Simulation summary

Compound, Symmetry, System, Theory, Computed band gap Eg [eV], lab value
rhombohedral BiGaSb2Te6, No. 160, keeping the BiInSb2Te6 lattice, rev-vdW-DF2, 0.00, -
cubic K6NI3, No. 225, keeping the Tl6NI3 lattice, DFT-HSE06, 0.65, -
cubic cadmium difluoride, -, -2% isotropic strain within the (111) plane, GW (G0W0 from PBE), 5.37, "unstrained CdF2 (cubic fluorite, Fm-3m): band gap 8.0 eV"
La2SSe2, P-6m2, "+2.4% biaxial strain in the (10-10) plane, other dimensions held", WC, 1.22, -
rutile iron difluoride, -, -0.5% uniaxial strain parallel to [001], DFT-PBE, 0.36, -
2H-zinc monoselenide, -, -, DFT-HSE06, 2.55, "band gap 2.8 eV (wurtzite, 0 K, direct)"
orthorhombic zirconium orthogermanate (ZrGeO4), No. 65, -, HSE06@PBE, 3.23, -
Fe2P-type barium dichloride, -, -, PBE+D3(BJ), 4.56, -
tetragonal Co4AgCu3, No. 139, +0.8% uniaxial strain parallel to [001], DFT (LDA), 0.00, -
K3Ag3Bi2, P-6m2, -, DFT-HSE06, 0.00, -
rhombohedral Mg3Pb5S7Se, No. 160, +1.6% isotropic strain within the (0001) plane, optB88-vdW, 0.44, -
rhombohedral magnesium germanium nitride (MgGeN2), No. 160, -1% isotropic strain within the (0001) plane, GW (G0W0 from PBE), 1.23, "MgGeN2 (Pna21): band gap 4.28 eV (film, optical transmittance)"
Al2SbBi, R3m, -, HSEsol, 1.04, -
hexagonal tungsten(IV) selenide (WSe2), No. 194, keeping the WS2 lattice, GW (G0W0 from PBE), 1.01, "unstrained WSe2 (2H, P63/mmc): band gap 1.2 eV"
CsCl-type indium(II) telluride, -, -, PW91, 0.00, "InTe (I4/mcm): band gap 0.22 eV (polycrystal, optical absorption)"
tetragonal lanthanum oxide chloride, No. 129, -, DFT-PBE, 4.10, -
rock-salt lithium iodide, -, -, HSE06@PBE, 5.25, "band gap 6.1 eV (rock salt, mostly low-temperature values)"
trigonal GaAlPAs, No. 156, +1% isotropic strain within the (0001) plane, GW (G0W0 from PBE), 1.76, -
trigonal PbSiC2, No. 156, -3% isotropic strain within the (0001) plane, HSE06@PBE, 1.09, -
tetragonal hafnium(IV) silicate (HfSiO4), No. 119, +0.75% isotropic strain within the (001) plane, DFT-PBE, 4.20, unstrained HfSiO4 (amorphous): band gap 6.0 eV
tetragonal Mg2ZnN2, No. 139, -, DFT-PBEsol, 0.36, -
WMoO6, -, "free-standing 2D crystal, -0.8% in-plane biaxial strain", HSE06@PBE, 2.72, -
tetragonal NaCuCl2, No. 123, -, DFT-PBEsol, 0.16, -
alpha-aluminium trifluoride, No. 167, +1% isotropic strain within the (0001) plane, HSE06@PBE, 10.09, unstrained AlF3 (R-3c): band gap 11.0 eV (approximate value)